formula; space group; case; method; remark; result; lab value
sillimanite (Al2SiO5); Pnma; -1.5% biaxial strain in the (100) plane; SevenNet-0 (machine-learned potential); -; "elastic strain energy 4.380 meV/atom; average in-plane stress (σ_xx + σ_yy)/2 (tensile > 0) -4.401 GPa"; -
CoCrS2Br2; -; two-dimensional structure; PBEsol; doubtful; "density of states within about 0.2 eV of the Fermi energy 0.224 states/eV per atom; spin polarisation in the vicinity of the Fermi level 25.45 %"; -
PbZn4Se5; I4/mmm; at 6 GPa; PBEsol; -; cell volume per atom 19.1 Å3/atom; -
Li2TaNbO6; R-3; +2.25% shear strain between [11-20] and [1-100]; PBE; -; "elastic strain energy 1.839 meV/atom; tangential stress 2.407 GPa"; -
WMoS2Se2; -; two-dimensional structure, in-plane strain: +2.25%, biaxial; PBE; -; electron affinity 4.29 eV; -
CoBC; P-6m2; at 6 GPa; WC; -; magnetic moment 0.52 μ_B/atom; -
gamma-CuBr; F-43m; +2% biaxial strain in the (111) plane, other dimensions held; GW (G0W0@PBE); -; computed lowest direct band-gap energy E_dir 1.165 eV; unstrained CuBr (F-43m): band gap = 3.08 eV
AlFeP2S6; -; two-dimensional structure, -1.2% uniaxial strain along the shortest lattice vector; PBEsol; -; electron affinity 4.32 eV; -
CSi5; P3m1; -; r2SCAN; -; "elastic constant C33 284.3 GPa; elastic constant C44 70.81 GPa; Voigt-Reuss-Hill Poisson ratio ν_VRH 0.226; Vickers hardness H_V from an empirical formula 11.01 GPa; speed of sound (longitudinal, polycrystalline) 9.040 km/s; aggregate shear-wave velocity V_S 5.380 km/s"; -
TiTaCN; No. 156; -; PBE; -; cell volume per atom 10.8 Å3/atom; -
hafnium carbide (HfC); No. 225; in the unit cell of TaC; PBE; -; density of states within about 0.2 eV of the Fermi energy 0.137 states/eV per atom; -
SiGe; No. 38; biaxial ε_∥ = +1.2%, (100) plane; PBE0; -; computed lowest direct band-gap energy E_dir 1.688 eV; -
intermetallic LaBi2Pb; No. 123; -; r2SCAN+rVV10; -; "density of states within about 0.2 eV of the Fermi energy 0.601 states/eV per atom; mean Fermi speed 6.615 10⁵ m/s"; -
GeSi3; No. 156; biaxial ε_∥ = +2%, (10-10) plane; GW (G0W0@PBE); -; computed lowest direct band-gap energy E_dir 1.087 eV; -
InAl2As2Sb; No. 44; under uniaxial strain of +0.8% in the [010] direction; LDA; -; cell volume per atom 25.9 Å3/atom; -
copper gallium tin oxide (CuGaSn2O6); No. 25; in the unit cell of CuInSn2O6; PBEsol; -; "density of states within about 0.2 eV of the Fermi energy 0.247 states/eV per atom; spin polarisation in the vicinity of the Fermi level -78.27 %; largest single-site spin moment (m_max) 0.235 Bohr magnetons"; -
Sb4Bi3Br3; No. 12; in the unit cell of Sb4Bi3Cl3; PBEsol; -; density of states within about 0.2 eV of the Fermi energy 0.416 states/eV per atom; -
Hf2ZrSiO8; I-4m2; -; PBE; -; electron effective mass m* 0.61 m0; -
YNbSe2Te2; No. 187; -; PBE+D3(BJ); -; density of states within about 0.4 eV of the Fermi energy 0.846 states/eV per atom; -
hcp K; -; -; r2SCAN; -; cell volume per atom 76.3 Å3/atom; K (Im-3m): volume = 75.62 Å³/atom (diffraction)
Cr4S3OBr4; -; two-dimensional structure, in-plane strain: +2%, biaxial; HSE03; doubtful: the step to a band edge, which was taken from another method's bands, may not hold here; E_vac − E_VBM 6.93 eV; -
beta-SnSe; Cmcm; -0.75% biaxial strain in the (010) plane; rev-vdW-DF2; -; "distance from tin to the furthest atom in its first coordination sphere 3.004 Å; strain along the (010) plane normal 0.231 %"; -
intermetallic RuCoNi2Al5; No. 25; external pressure of 16 GPa; PBEsol; -; "distance from ruthenium to the furthest atom in its first coordination sphere 2.783 Å; relative volume change -9.509 %"; -
Ge3Si13; No. 8; under uniaxial strain of +2% in the [100] direction; GFN1-xTB (tight binding); -; electron effective mass m* 0.36 m0; -
ScZnInO4; R3m; +3% biaxial strain in the (0001) plane, other dimensions held; r2SCANh; -; computed lowest direct band-gap energy E_dir 2.911 eV; -
GaAlAs2; Cm; -; PBEsol+D3(BJ); -; hole effective mass (harmonic mean over directions) 0.179 m0; -
Ge2Bi2Te5; No. 160; -; rev-vdW-DF2; -; cell volume per atom 31.8 Å3/atom; -
tantalum titanium nitride (TaTiN); No. 157; -; PET-OMAD-S (machine-learned potential); -; formation enthalpy -1.33 eV atom⁻¹; -
Cd2ZnO3; P-6m2; -; PBEsol; -; cell volume per atom 14.0 Å3/atom; -
CaSiN2; No. 187; -; rev-vdW-DF2; -; "ρ_calc 2.109 g/cc; ⟨d_NN⟩ 2.027 Å; lattice constant a 3.512 Å; c lattice constant 7.092 Å; ⟨d_NN⟩ (Ca site, 3-fold coordination) 2.027 Å"; -
intermetallic AgCu2Al6; No. 10; -; r2SCAN; -; density of states within about 0.2 eV of the Fermi energy 0.243 states/eV per atom; -
intermetallic MnCoNi6; No. 123; under uniaxial strain of +3% in the [001] direction; LDA; -; computed E_gap 0.00 eV; -